Simulation summary

compound, space group, case, measured, method, remark, result
K₂GeCl₆, I4/m, +4.5% shear strain between [100] and [001], -, HSE06, -, calculated band gap 3.4 eV
PdSiS₃, C2/m, -1.5% uniaxial strain along [010], -, r2SCAN+rVV10, -, length of lattice vector a 14.03 Å; b lattice parameter 3.352 Å; c-axis length 9.155 Å; crystallographic density Dx 3.719 g cm⁻³; avg. NN distance rNN 2.177 Å; shortest Si–neighbor distance in the first coordination shell 2.136 Å
Al₃As₂Sb, P3m1, +2% biaxial strain in the (0001) plane, -, HSE06, -, calculated smallest valence-to-conduction band gap at the same k-point 1.328 eV
TiNb, Pm3̄m, -, -, r²SCAN, -, DOS within ~0.2 eV of EF 1.963 states/eV per atom; average electron speed at the Fermi level 3.909 10⁵ m/s
CaLa₂Mg, P4mm, -, -, PBEsol, -, K0 25 GPa
ScZrRhCu, F4̄3m, at 12 GPa, -, PBEsol+DMFT, -, largest lasting magnetic moment of any d shell in the paramagnetic regime 0.007 μB; max. instantaneous d moment 1.214 μB; QP mass enhancement 1.017
CClF₃, Cmc2₁, -, -, HSE06+D3, -, maximum first-shell bond length around fluorine 1.334 Å
Ba2AuAs, R-3m, -, -, SCAN+rVV10, doubtful, reciprocal of the direction-averaged inverse hole effective mass 0.876 mₑ
CaLaZr₂O₆, R32, -, -, WC, -, DOS within ~0.2 eV of EF 0.438 states/eV per atom
Ta4GaZnC2, P-6m2, -, -, r²SCAN, -, bulk resistivity at room temperature 29 μΩ-cm
LaSc₂In₂Ga, I4/mmm, -, -, PBEsol, -, K0 68 GPa
Cs₂RbMg₃H₉, R3̄m, -, -, SevenNet-0 (machine-learned potential), without LO-TO splitting, ω_max(Γ) 1077 cm⁻¹
V₃Zn, P4/mmm, -, -, LDA, -, elastic stiffness coefficient c13 144.7 GPa; elastic stiffness coefficient c33 235.4 GPa; elastic stiffness coefficient c44 38.96 GPa; Poisson's ratio (Hill) 0.368; polycrystalline longitudinal elastic wave velocity vl 6.006 km/s; shear sound speed (polycrystalline) 2.745 km/s
VCo₃Zn₂, P4/mmm, -, -, PET-OMat-S (machine-learned potential), -, min. optical phonon freq. at Γ (imag. as negative) 128.1 cm⁻¹
Cd₂Hg₄STe₅, P3m1, +1.5% uniaxial strain along [1-100], -, r²SCAN, -, min. optical phonon freq. at Γ (imag. as negative) 12.73 cm⁻¹
PdCu₂Al₃, P4/mmm, -, -, SevenNet-l3i5 (machine-learned potential), -, K0 122 GPa
Mg₂Ni₄As₃P, Amm2, -, -, PBEsol, -, calculated band gap 0.0 eV
TaRhAuMn, I4̄m2, -, -, MACE-MPA-0 (machine-learned potential), -, formation enthalpy -0.2 eV atom⁻¹
LiLa₂AuO₂Te₂, P4̄m2, -, -, PBEsol, -, elastic stiffness coefficient c13 47.66 GPa; elastic stiffness coefficient c33 76.97 GPa; elastic stiffness coefficient c44 29.38 GPa; Poisson's ratio (Hill) 0.294; polycrystalline longitudinal elastic wave velocity vl 3.799 km/s; shear sound speed (polycrystalline) 2.053 km/s
Ca₃Al₂As₄, C2/c, -1.2% biaxial strain in the (010) plane, "unstrained Ca3Al2As4 (C2/c): density = 3.71 g/cm³ (X-ray density, X-ray diffraction)", HSE06, -, length of lattice vector a 12.85 Å; b lattice parameter 10.19 Å; c-axis length 6.557 Å; crystallographic density Dx 3.669 g cm⁻³; avg. NN distance rNN 2.599 Å; shortest Ca–neighbor distance in the first coordination shell 2.872 Å
LaLuV₂O₈, I4̄m2, -0.5% biaxial strain in the (001) plane, -, rMS-RPBEl, -, atomic volume 14 Å^3/atom
InGa₂AlAs₄, Pmm2, -1.6% biaxial strain in the (001) plane, -, HSE06, -, length of lattice vector a 4.020 Å; b lattice parameter 4.024 Å; c-axis length 11.78 Å; crystallographic density Dx 5.063 g cm⁻³; avg. NN distance rNN 2.473 Å; shortest As–neighbor distance in the first coordination shell 2.449 Å
Hf2TiAl, Fm-3m, -, -, PET-OMat-S (machine-learned potential), -, min. optical phonon freq. at Γ (imag. as negative) 105.3 cm⁻¹
LaSeF, P6₃/mmc, -, -, r²SCAN, without LO-TO splitting, ω_max(Γ) 300 cm⁻¹
L12 VNi₃, -, -, VNi3 (I4/mmm): volume = 11.14 Å³/atom (diffraction), PBEsol, -, atomic volume 11 Å^3/atom
CaInN, P4/nmm, -, -, PET-MAD-S 1.6 (machine-learned potential), -, K0 74 GPa
Mg₂SeTe, R3̄m, -, -, PET-MAD-S 1.6 (machine-learned potential), -, GH 37.48 GPa; modulus of elasticity (Hill average) 91.61 GPa; elastic stiffness coefficient c11 104.1 GPa; elastic stiffness coefficient c12 29.65 GPa; elastic stiffness coefficient c13 29.82 GPa; elastic stiffness coefficient c33 107.9 GPa
MgTaAu2, I4/mmm, on the lattice of MgTaIr2, -, PBEsol, -, phonon-limited basal-plane resistivity at 300 K 19.27 μΩ-cm; 300 K lattice-scattering resistivity along c 29.71 μΩ-cm; e-ph coupling constant 0.505; electron mean free path λ (300 K) 5.162 nm
GdSiO, C2/m, +1% uniaxial strain along [11-20], -, PBEsol, -, magnetization M 0.0 Bohr magnetons per atom
Sc₂Si₃Ge, R3̄m, -, -, OFR2, -, atomic volume 16 Å^3/atom
LuNaSSe, R-3m, -, -, r²SCAN, -, low-frequency dielectric constant 13
Ca₂PbBr₆, C2/m, -1.2% biaxial strain in the (001) plane, -, GW (G0W0@PBE), -, calculated smallest valence-to-conduction band gap at the same k-point 5.069 eV